## stannite Cu2HgSiTe4 (space group I-42m), Nb_Hg defect, 1 in 5
r2SCANh results
calculated max. energy gap near E_F: 0.448 eV

## MgCdZn2O4 (space group I-42m), neutral V_Cd defect, 32-atom cell
GW (G₀W₀@r2SCAN) results
remark: doubtful: the cell, or its vacuum, may be too small for this result
calculated max. energy gap near E_F: 2.262 eV
calculated HOMO-LUMO gap: 2.262 eV

## Ga7AlP6As2 (space group Cmm2), Si_As defect, 1 in 4
r²SCAN results
calculated max. energy gap near E_F: 1.320 eV
calculated HOMO-LUMO gap: 0.000 eV

## Cd2ZnS3 (space group Cm), P substituting for S (site 5 of 6), 1 in 18
r²SCAN results
calculated max. energy gap near E_F: 1.476 eV
calculated HOMO-LUMO gap: 0.000 eV

## RaB2SnO6 (space group R-3), S_O defect, 1 in 18
DD-r2SCANH results
calculated max. energy gap near E_F: 6.246 eV
calculated HOMO-LUMO gap: 6.246 eV

## Ga2Al2AsSb3 (space group P-4m2)
DD-r2SCANH results
calculated max. energy gap near E_F: 1.167 eV
calculated HOMO-LUMO gap: 1.167 eV

## SrCaAl4O8 (space group Imm2), N_O defect (site 1 of 3), 1 in 24
DD-r2SCANH results
remark: doubtful
calculated max. energy gap near E_F: 5.450 eV

## chalcopyrite cadmium tin arsenide (space group I-42d)
B1WC results
remark: doubtful
calculated max. energy gap near E_F: 0.620 eV
calculated HOMO-LUMO gap: 0.620 eV
expt.: band gap = 0.26 eV

## strontium aluminum niobate (space group Fm-3m), Sb_Nb defect, 1 in 4
DD-r2SCANH results
calculated max. energy gap near E_F: 5.340 eV
calculated HOMO-LUMO gap: 5.340 eV

## Ga3Al5P8 (space group Amm2), Sn_Ga defect (site 2 of 2), 1 in 6
HSE06 results
calculated max. energy gap near E_F: 2.159 eV
calculated HOMO-LUMO gap: 0.000 eV

## AgCr4AlS8 (space group F-43m), neutral Cr vacancy, 28-atom cell
HSE06 results
remark: not the ground state; doubtful
calculated max. energy gap near E_F: 0.595 eV

## GaTaO4 (space group Pbcn), In substituting for Ga, 1 in 8
DD-RSH-CAM results
calculated max. energy gap near E_F: 5.861 eV
calculated HOMO-LUMO gap: 5.861 eV
expt.: undoped GaTaO4 (P2/c): band gap = 4.61 eV (powder, diffuse reflectance)